We ran r²SCAN on SnGeSb4Te8 (R-3m) (remark: doubtful: it includes the strain energy of another functional's geometry) and found that its heat of formation is -0.1 eV/atom.

When HgSr (Pm-3m) is measured, the volume is 30.93 Å³/atom (diffraction). When HgSr (Pm-3m) is calculated with PBE+D3, the V/N is 31 Å^3/atom.

In the lab, GdAlO3 (Pnma) shows a volume of 10.38 Å³/atom (295 K, diffraction). When GdAlO3 (C2/m) is calculated with GGA-PBE, the V/N is 12 Å^3/atom.

In the lab, unstrained SiC (3-layer polytype, F-43m) shows a highest zone-centre phonon of 795 cm⁻¹ (Raman). We ran revPBE on 4H-SiC (under uniaxial strain of -2.4% in the [0001] direction) (remark: without LO-TO splitting) and found that its highest phonon wavenumber at q = 0 (without LO–TO splitting) is 936 cm^-1.

We ran LDA on Nb3Ti3C4 (P3m1) and found that its heat of formation is -0.6 eV/atom.

When La2ScAlO6 (I4/m) (+1.6% biaxial strain in the (001) plane) is calculated with HSE, the calculated electronic band gap is 5.1 eV.

When Ni7Co2Mn3 (P2/m) ((001) in-plane biaxial strain of +1.6%, no out-of-plane cell relaxation) is calculated with GGA-PBEsol, the average nearest-neighbor distance is 2.469 Å, the smallest first-neighbour distance of manganese is 2.463 Å and the longest Mn–X distance (X = first-shell neighbor) is 2.529 Å.

We ran GGA-PBEsol on Ag3InO2 (Cmce) (ε_biax = -1.5% in the (100) plane) and found that its V/N is 19 Å^3/atom.

We ran r²SCAN on Ba3VCr2O9 (P63/mmc) and found that its net magnetic moment μ is 0.3 μB/atom.

When Ni3Co3FeMn (P-4m2) ((001) in-plane biaxial strain of +3.6%, no out-of-plane cell relaxation) is calculated with GGA-PBEsol, the average nearest-neighbor distance is 2.481 Å, the smallest first-neighbour distance of nickel is 2.489 Å and the longest Ni–X distance (X = first-shell neighbor) is 2.572 Å.

As measured, Na2S (Fm-3m) has a density of 1.856 g/cm³ (293 K). We ran GGA-PBE on Na2S (P63/mmc) and found that its cell length a is 4.659 Å, its lattice constant c is 6.634 Å, its ρ is 2.078 g/cm^3, its average nearest-neighbor distance is 2.847 Å and its shortest interatomic distance involving Na is 2.690 Å.

When Pt2Ni6GeSi7 (Pm) is calculated with SevenNet-0 (machine-learned potential), the V/N is 13 Å^3/atom.